Simulation summary

According to MACE-MPA-0 (machine-learned potential), TiNbSi4 [No. 38] has a G_Hill of 91.86 GPa and a polycrystalline Young's modulus (Hill) of 231.0 GPa. At the r2SCAN meta-GGA level, the WSiC2 (11-20) surface [No. 160] (6.2 Å thick film) shows a calculated lowest direct bandgap of 0.403 eV. According to DFT (PBE), a substitutional Ta impurity at the Hf site in ordered Hf0.5Zr0.5O2 [No. 115] (site fraction 1/4) (remark: doubtful: the moment doesn't fit the electron count, so bands are partly filled on this k-mesh) has a net spin magnetisation per cell of 0.825 Bohr magnetons and a largest on-site spin moment of 0.282 Bohr magnetons. At the DFT (PBEsol) level, the Ba2SnPbO6 (100) surface [No. 87] (11.8 Å thick film) shows a CBM depth below vacuum of 5.68 eV. At the r2SCAN+D3(BJ) level, the Al3P2As (100) surface [No. 31] (5.9 Å thick film) shows a calculated bandgap energy of 0.62 eV. At the HSE06@PBE level, BeZnO2 [P3m1] shows a calculated largest gap near EF of 3.974 eV and a calculated energy gap between occupied and unoccupied states of 3.974 eV. At the optB88-vdW level, Pt2SSe3 [Pm] shows an average volume per atom of 21.4 A^3/atom. According to SCAN, a substitutional Ni impurity at the Co site (next to 6 Co, 1 Ge and 6 Si) in ordered CoGe0.25Si0.75 [No. 146] (site fraction 1/16) (remark: doubtful: it includes the strain energy of another functional's geometry) has a substitutional energy of -0.08 eV. At the Stillinger-Weber (force field) level, ordered Cd0.5Zn0.5Se [No. 156] shows an average volume per atom of 25.1 A^3/atom. At the DFT (PBEsol) level, neutral interstitial O in rutile iridium(IV) oxide (supercell of 24 atoms) shows a greatest distance moved by any host atom of 0.602 Å. According to DFT (PBEsol), a two-dimensional (2D) nanosheet of ordered PbS0.5Se0.5 has an a of 4.249 Å, a lattice constant b of 4.258 Å, a mean NN distance of 2.726 Å, a separation of the outermost nuclei along the surface normal of 2.778 Å and an avg. distance from Pb to its 3 NNs of 2.882 Å. According to DFT (PBE), TiNbO4 [I-4m2] has an a of 3.925 Å, a unit-cell parameter c of 9.795 Å, a ρ_calc of 4.507 g cm⁻³, a mean NN distance of 2.006 Å and an avg. distance from Nb to its 6 NNs of 2.011 Å. According to DFT-LDA, the orthorhombic tungsten monophosphide (100) surface (11.4 Å thick film) has a γ_surf of 2.65 J/m^2. At the PBE+rVV10L level, WC-type niobium(III) nitride shows a DOS near EF (about ±0.2 eV) of 0.116 states/eV per atom. According to HSE06@PBE, the (11-20) surface of K4PtPd [R-3m] (8.0 Å film) has a calculated lowest direct bandgap of 1.084 eV. According to DFT (PBE), the ordered Si0.5Ge0.5 (110) surface [No. 15] (slab thickness 9.9 Å, H-passivated) has a calculated lowest direct bandgap of 1.726 eV. According to DFT (PBEsol), a substitutional P impurity at the C site in rock-salt tantalum(IV) carbide [No. 225] (site fraction 1/16) has a DOS near EF (about ±0.4 eV) of 0.299 states/eV per atom. According to PET-OMAD-S (machine-learned potential), WTiSi2 [No. 187] has an average volume per atom of 14.6 A^3/atom. According to DFT-LDA, a two-dimensional (2D) nanosheet of orthorhombic germanium(II) sulfide [No. 62] (3-layer stack) has a CBM depth below vacuum of 3.85 eV. In the lab, GeS (Pnma) shows an electron affinity of 4.11 eV (photoemission ionisation energy minus band gap). At the PET-OMat-S+D3(BJ) (machine-learned potential) level, a neutral missing Sc atom in ScTaS6 [No. 6] (vs. pure elements, 32 atoms/cell) shows an E_form of 6.49 eV. At the PBE0@PBE level, neutral antisite P on the As sublattice (site 4 of 5) in Ga2Al5P2As5 [No. 8] (supercell of 42 atoms) shows a calculated largest gap near EF of 2.514 eV and a calculated energy gap between occupied and unoccupied states of 2.514 eV. At the GFN1-xTB (tight binding) level, Pb6SSe5 [C2/m] shows a G_Hill of 48.19 GPa, a polycrystalline Young's modulus (Hill) of 124.5 GPa and an isotropic Poisson ratio (VRH) of 0.292. At the AM05 level, Y4Al2SnPbSi4 [No. 2] shows a ΔHf of -0.55 eV per atom. According to MACE-MPA-0 (machine-learned potential), TaVCN [Cm] has a vt (polycrystal) of 3.212 km/s and an elastic Debye temperature θD of 495.2 K.